First-principles data

trigonal BaCa₂Sb₂ in No. 164 was studied in LDA (remark: without LO-TO splitting), where its highest zone-center phonon equals 188 cm-1.
Experimentally, unstrained Bi2Te3 (tetradymite-type, R-3m) has a band gap of 0.13 eV (300 K). rhombohedral Bi₂Te₃ in No. 166 (-1.2% biaxial strain in the (0001) plane) was studied in HSE06@PBE, where its calculated band gap equals 0.60 eV.
Within PBEsol, rhombohedral Li₂FeNi₃O₈ in No. 166 (remark: doubtful) is found to have a lattice constant a of 5.664 Å, a lattice constant c of 13.78 Å, a density of 4.863 g/cm³, a mean distance to the nearest neighbour of 1.893 Å, a shortest distance from Li to its first shell of neighbours of 1.926 Å and a longest distance from Li to its first shell of neighbours of 1.931 Å.
Within r²SCAN, tetragonal ordered Mg₀.₇₅Zn₀.₂₅O in No. 123 (at 20 GPa) is found to have a lowest optical phonon at the zone centre (negative if imaginary) of 160.4 cm⁻¹ and a mean electronic relative permittivity of 3.296.
Within PET-MAD-S 1.6 (machine-learned potential), orthorhombic CdSb₂ in No. 33 is found to have a volume of 35.7 Å³/atom.
Within SevenNet-0 (machine-learned potential), tetragonal Au₂ZnSnS₄ in No. 82 is found to have a formation energy of -0.25 eV/atom.
Within r²SCAN, orthorhombic Ba₃CoVO₇ in No. 41 is found to have a largest spin moment on one atom of 2.790 μB.
Within PBEsol, Co2NCl in P3m1 is found to have a formation energy of 0.02 eV/atom.
Experiment gives CdSnCu2Se4 (I-42m) a volume of 24.26 Å³/atom (diffraction). Within PBE+D3(BJ), monoclinic CdSnCu₂Se₄ in No. 5 is found to have a volume of 20.1 Å³/atom.
tetragonal Ba₂TiRuO₆ in No. 123 (+1.5% biaxial strain in the (100) plane, other dimensions held) was studied in rSCAN, where its density of states within about 0.2 eV of the Fermi level equals 0.426 states/eV per atom.
rhombohedral NaNO₃ in No. 155 (+6.75% shear strain between [1-100] and [0001]) was studied in GW (G₀W₀@PBE), where its calculated smallest direct gap equals 7.829 eV.
Within GFN1-xTB (tight binding), monoclinic Co₃Ni₅Si₈ in No. 6 (remark: without LO-TO splitting) is found to have a highest zone-center phonon of 393 cm-1.